Calculated properties

Ag3AsS3 in R3c, +1.5% uniaxial strain along [0001] | SevenNet-l3i5 (machine-learned potential) (remark: doubtful: it relaxed to a cell whose proportions differ from the given one's by over 8%) | volume per atom 23.2 Å^3/atom; vs measured: unstrained Ag3AsS3 (R3c): volume = 20.85 Å³/atom (63 K, diffraction)
Co9NbTaTi in P4mm, +2% biaxial strain in the (001) plane | PW91 | volume per atom 12.0 Å^3/atom
cubic perovskite strontium stannate | DFT (PBE) | volume per atom 13.9 Å^3/atom; vs measured: SrSnO3 (Pnma): volume = 13.13 Å³/atom (diffraction)
SnSi4 in Cm | GFN1-xTB (tight binding) | volume per atom 23.6 Å^3/atom
GdLaO2S in P3m1, -3% uniaxial strain along [11-20] | MACE-MPA-0 (machine-learned potential) | volume per atom 18.4 Å^3/atom
AlGaN2 in P3m1, +1.5% biaxial strain in the (10-10) plane | PET-MAD-S 1.6 (machine-learned potential) | volume per atom 11.1 Å^3/atom
VMnP2S6 in C2 | rVV10 | volume per atom 20.0 Å^3/atom
Mo2WN3 in Cmc21 | r2SCAN meta-GGA | volume per atom 10.0 Å^3/atom
Mn3FeNi12 in P4/mmm, +3% biaxial strain in the (001) plane | DFT-LDA | volume per atom 10.6 Å^3/atom
HfSi2 (hafnium disilicide) in Fm-3m | PET-MAD-S 1.6 (machine-learned potential) | volume per atom 20.5 Å^3/atom; vs measured: HfSi2 (Cmcm): volume = 16.23 Å³/atom (diffraction)
Al2B3N4Sb in Cm, at 4.5 GPa | DFT-LDA | volume per atom 10.9 Å^3/atom
Sn2CuCoNb2 in P3m1 | PET-OMat-S (machine-learned potential) | volume per atom 17.2 Å^3/atom
cubic PbHfO3 in Pm-3m, started as Pmmm | DFT-LDA | volume per atom 13.5 Å^3/atom; vs measured: PbHfO3 (Pbam): volume = 14.10 Å³/atom (100 K, diffraction)
SnEuN2 in P3m1 | MACE-MPA-0 (machine-learned potential) | volume per atom 17.9 Å^3/atom
cubic molybdenum monocarbide in Fm-3m | DFT (PBE) | volume per atom 10.4 Å^3/atom
Sn5Li13 in P-3m1, +0.8% uniaxial strain along [1-100] | r2SCAN meta-GGA | volume per atom 18.1 Å^3/atom; vs measured: unstrained Sn5Li13 (P-3m1): volume = 18.20 Å³/atom (diffraction)